- ThAsO4Cl (C2/m): HSE06 calculated minimum direct band gap 5.66 eV
- MoFe2Na2O5 (C2/m): r²SCAN+U calculated minimum direct band gap 1.67 eV
- Hf5Sc2O13 (P1): PBE calculated minimum direct band gap 4.46 eV
- Cs2PbSnI6 (P312): HSE06 calculated minimum direct band gap 3.12 eV, density 4.19 g/cm^3, energy relative to the most stable decomposition products 45 meV/atom; vs lab value: Cs2PbSnI6 (alloy, Pnma): band gap = 1.35 eV (film, optical absorption onset)
- KH4F5 (I4_1/a): PBE calculated minimum direct band gap 7.46 eV
- FrAcSiS4 (P212121): HSEsol calculated minimum direct band gap 4.05 eV, density 4.91 g/cm^3, energy relative to the most stable decomposition products -56 meV/atom
- (N3S4)(NO3) (Fmm2): r²SCAN+D4 calculated minimum direct band gap 1.26 eV
- CuLiTe (P6_3mc): HSE06 calculated minimum direct band gap 1.95 eV
- AgIn5Te8 (P-42m): HSE06 calculated minimum direct band gap 1.10 eV; vs lab value: AgIn5Te8 (alloy, I-42m): band gap = 0.99 eV (UV-vis absorption)
- CdCs2I4 (Cmc2_1): HSE06 calculated minimum direct band gap 4.05 eV
- stannite-type CdCu2SiTe4: HSEsol calculated minimum direct band gap 1.34 eV, density 5.93 g/cm^3, energy relative to the most stable decomposition products -13 meV/atom; vs lab value: density = 5.86 g/cm³ (stannite, 300 K, X-ray)
- CaBaB4O8 (C2): HSE06 calculated minimum direct band gap 6.65 eV
- CaPdF6 (R-3): HSE06 calculated minimum direct band gap 4.63 eV, density 3.43 g/cm^3; vs lab value: density = 3.8 g/cm³ (LiSbF6 type, direct density measurement)
- Cd2CsPBr2 (P-4m2): HSE06 calculated minimum direct band gap 2.53 eV
- RbBiTh2S6 (C2/m): HSE06+D3 calculated minimum direct band gap 3.12 eV, density 5.14 g/cm^3, energy relative to the most stable decomposition products 172 meV/atom
- As2TeSe2 (Cmc2_1): HSE06 calculated minimum direct band gap 1.85 eV, calculated band gap including spin-orbit coupling 1.56 eV; vs lab value: As2TeSe2 (amorphous): optical gap = 1.01 eV (optical absorption edge)
- Ho5O5Br3Cl2 (P4/nmm): HSE06 (remark: 4f levels left out) calculated minimum direct band gap 5.75 eV
- SnZnTl2Se4 (I-42m): HSEsol calculated minimum direct band gap 0.83 eV, density 7.16 g/cm^3, energy relative to the most stable decomposition products -1 meV/atom
- Sr(H2PO4)2·H2O (P-1): r²SCAN+rVV10 calculated minimum direct band gap 6.10 eV
- Fe2AgNaSe4 (Cm): r²SCAN+rVV10 calculated minimum direct band gap 0.86 eV
- BiLuO2Se (Cmcm): HSE06 calculated minimum direct band gap 2.77 eV
- V2O5 (Fdd2): HSE06 calculated minimum direct band gap 4.29 eV; vs lab value: V2O5 (Pmmn): smallest direct gap = 2.3 eV (powder, diffuse reflectance)
- AlTlTe2 (P2_1/c): HSE06 calculated minimum direct band gap 2.24 eV
- RuFeRa2O6 (R3m): r²SCAN+U calculated minimum direct band gap 1.09 eV